{"formula": "Mo2Se3Te", "sg": "P3m1, #156", "case": "+1.2% equibiaxial strain in (0001)", "xc": "LDA", "calculated minimum direct energy gap [eV]": 0.747, "measured": "Mo2Se3Te (alloy, P63/mmc): optical gap = 1.42 eV (1 layer, photoluminescence peak)"}
{"formula": "Cd2SnGeO6", "sg": "R3, #146", "xc": "HSE06@PBE", "calculated minimum direct energy gap [eV]": 2.078}